First-principles data

compound & symmetry & functional & atomic volume [A^3/atom] & lab value \\
\hline
EuAgSeF & No. 129 & SOGGA & 18.4 & volume = 19.89 Å³/atom (293 K, diffraction) \\
Nb7MoC4 & P3m1 & r2SCAN & 13.9 & - \\
K2PBr5 & No. 107 & r2SCAN & 33.8 & - \\
LaSc2F3At6 & No. 8 & LDA & 27.5 & - \\